First-principles data

We ran r2SCAN+D4 on ZnCu6Mg (P4/mmm) ((110) in-plane biaxial strain of +0.8%) and found that its density of electronic states g(E) within roughly 0.2 eV on either side of the Fermi level is 0.285 states/eV per atom.
When rocksalt indium arsenide (Fm-3m) is calculated with PBEsol+D3(BJ)+SOC, the density of electronic states g(E) within roughly 0.2 eV on either side of the Fermi level is 0.556 states/eV per atom and the mean carrier speed at the Fermi energy is 8.342 10⁵ m/s.
We ran PBEsol on Cr6Cu2CN (Fm-3m) (+3.6% biaxial strain in the (111) plane) and found that its density of electronic states g(E) within roughly 0.2 eV on either side of the Fermi level is 1.325 states/eV per atom, its strain energy is 25.95 meV atom⁻¹ and its average in-plane stress (σxx + σyy)/2 (tensile > 0) is 10.73 GPa.
We ran PW91 on Ga2SbPAs2 (I-4m2) and found that its density of electronic states g(E) within roughly 0.2 eV on either side of the Fermi level is 0.415 states/eV per atom.
When CdAuYMg (F-43m) (cell parameters taken from MgYAuIn) is calculated with PBE, the density of electronic states g(E) within roughly 0.2 eV on either side of the Fermi level is 0.527 states/eV per atom and the mean carrier speed at the Fermi energy is 6.344 10⁵ m/s.
When Sn2Ag3Ni3 (Pmm2) is calculated with PBEsol, the density of electronic states g(E) within roughly 0.2 eV on either side of the Fermi level is 0.588 states/eV per atom.
We ran PBE on K (Im-3m) and found that its density of electronic states g(E) within roughly 0.2 eV on either side of the Fermi level is 0.738 states/eV per atom, its mean carrier speed at the Fermi energy is 8.365 10⁵ m/s, its polycrystalline shear modulus in the Voigt-Reuss-Hill approximation is 1.29 GPa, its Young's modulus (Voigt–Reuss–Hill average) is 3.47 GPa and its second-order elastic constant C44 is 2.84 GPa. When K (Im-3m) is measured, the shear modulus is 1.3 GPa (bcc), the Young's modulus is 3.6 GPa (bcc) and the C44 is 1.9 GPa.
We ran PBE on B2 LiMg (Pm-3m) (at 6 GPa) and found that its density of electronic states g(E) within roughly 0.2 eV on either side of the Fermi level is 0.386 states/eV per atom and its mean carrier speed at the Fermi energy is 9.325 10⁵ m/s.
When TiHf3N4 (Imm2) is calculated with LDA, the density of electronic states g(E) within roughly 0.2 eV on either side of the Fermi level is 0.262 states/eV per atom.
We ran PBEsol on TiHf2N3 (Immm) (+1.6% (001) biaxial strain, out-of-plane dimension fixed) and found that its density of electronic states g(E) within roughly 0.2 eV on either side of the Fermi level is 0.394 states/eV per atom.
We ran LAK on Cu4SbAs (P4mm) and found that its density of electronic states g(E) within roughly 0.2 eV on either side of the Fermi level is 0.321 states/eV per atom.
When Nb4TaAs5 (C2/m) is calculated with rSCAN, the density of electronic states g(E) within roughly 0.2 eV on either side of the Fermi level is 0.556 states/eV per atom.
When WTaSe2Te2 (P-6m2) (at 4 GPa) is calculated with PBE, the density of electronic states g(E) within roughly 0.2 eV on either side of the Fermi level is 0.509 states/eV per atom.
We ran revTPSS on TiCu (Amm2) and found that its density of electronic states g(E) within roughly 0.2 eV on either side of the Fermi level is 1.016 states/eV per atom.
When Hf2CoPtSi4 (Pm) (+1.5% biaxial strain in the (001) plane) is calculated with PBE, the density of electronic states g(E) within roughly 0.2 eV on either side of the Fermi level is 0.407 states/eV per atom.
When Al2RuBiO6 (R3) is calculated with SCAN, the density of electronic states g(E) within roughly 0.2 eV on either side of the Fermi level is 0.592 states/eV per atom and the largest local magnetic moment (spin contribution) is 0.000 μ_B.
When Pt7Ir (Cmmm) (-1.5% (001) biaxial strain, out-of-plane dimension fixed) is calculated with PBEsol, the density of electronic states g(E) within roughly 0.2 eV on either side of the Fermi level is 1.570 states/eV per atom, the strain energy is 13.90 meV atom⁻¹ and the average in-plane stress (σxx + σyy)/2 (tensile > 0) is -10.56 GPa.
When Sr2CuS3 (P-6) (on the lattice of Ba2CuS3) is calculated with PBE, the density of electronic states g(E) within roughly 0.2 eV on either side of the Fermi level is 0.669 states/eV per atom, the spin polarization near EF is -46.43 % and the largest local magnetic moment (spin contribution) is 0.341 μ_B.
When B1 hafnium nitride is calculated with PBEsol, the density of electronic states g(E) within roughly 0.2 eV on either side of the Fermi level is 0.298 states/eV per atom, the mean carrier speed at the Fermi energy is 11.06 10⁵ m/s, the direction-averaged Drude plasma frequency is 9.369 eV and the direction-averaged ρλ is 6.487 10⁻¹⁶ Ω m². When HfN (Fm-3m) is measured, the plasma energy is 7.3 eV (film, 295 K, Drude-Lorentz fit to published optical spectra).
We ran r²SCAN on rock-salt SnAs (Fm-3m) (at 2 GPa) and found that its density of electronic states g(E) within roughly 0.2 eV on either side of the Fermi level is 0.295 states/eV per atom and its mean carrier speed at the Fermi energy is 15.57 10⁵ m/s.
When Nb5VN3 (Cm) (+1.5% biaxial strain in the (001) plane, other dimensions held) is calculated with r2SCAN+rVV10, the density of electronic states g(E) within roughly 0.2 eV on either side of the Fermi level is 0.442 states/eV per atom.
When WTi4C5 (R-3m) (-2.25% biaxial strain in the (0001) plane, other dimensions held) is calculated with PBEsol, the density of electronic states g(E) within roughly 0.2 eV on either side of the Fermi level is 0.222 states/eV per atom, the strain energy is 23.62 meV atom⁻¹ and the average in-plane stress (σxx + σyy)/2 (tensile > 0) is -17.57 GPa.
We ran r²SCAN on LiPtIn2 (Fm-3m) and found that its density of electronic states g(E) within roughly 0.2 eV on either side of the Fermi level is 0.230 states/eV per atom and its mean carrier speed at the Fermi energy is 11.95 10⁵ m/s.
We ran rVV10 on AlB3N2P2 (Pmm2) (remark: doubtful) and found that its density of electronic states g(E) within roughly 0.2 eV on either side of the Fermi level is 0.109 states/eV per atom.
When NiCu2Zn (P4/mmm) (at 3 GPa) is calculated with PBE, the density of electronic states g(E) within roughly 0.2 eV on either side of the Fermi level is 0.274 states/eV per atom and the mean carrier speed at the Fermi energy is 6.416 10⁵ m/s.
When ReMoS2Se2 (P-6m2) ((0001) in-plane biaxial strain of +1.2%) is calculated with PBE+D3(BJ), the density of electronic states g(E) within roughly 0.2 eV on either side of the Fermi level is 0.444 states/eV per atom, the strain energy is 2.680 meV atom⁻¹ and the average in-plane stress (σxx + σyy)/2 (tensile > 0) is 1.950 GPa.
We ran PBE+D3(BJ) on SbVS4 (P-6m2) and found that its density of electronic states g(E) within roughly 0.2 eV on either side of the Fermi level is 0.524 states/eV per atom, its spin polarization near EF is -28.64 % and its largest local magnetic moment (spin contribution) is 0.749 μ_B.
We ran PW91 on PbZr2O3 (P-6m2) and found that its density of electronic states g(E) within roughly 0.2 eV on either side of the Fermi level is 0.639 states/eV per atom.
When MnFeSeTe (Pmm2) is calculated with rev-vdW-DF2, the density of electronic states g(E) within roughly 0.2 eV on either side of the Fermi level is 0.582 states/eV per atom, the mean carrier speed at the Fermi energy is 3.318 10⁵ m/s, the spin polarization near EF is 15.91 % and the largest local magnetic moment (spin contribution) is 2.097 μ_B.
We ran LDA on Ag (I4/mmm) and found that its density of electronic states g(E) within roughly 0.2 eV on either side of the Fermi level is 0.269 states/eV per atom, its mean carrier speed at the Fermi energy is 14.00 10⁵ m/s and its energy relative to fcc is 32.55 meV atom⁻¹.
When NbWSe4 (P-6m2) is calculated with r²SCAN, the density of electronic states g(E) within roughly 0.2 eV on either side of the Fermi level is 0.439 states/eV per atom.
We ran PBE on PbLiN (P42/mmc) (at 3 GPa) and found that its density of electronic states g(E) within roughly 0.2 eV on either side of the Fermi level is 0.245 states/eV per atom.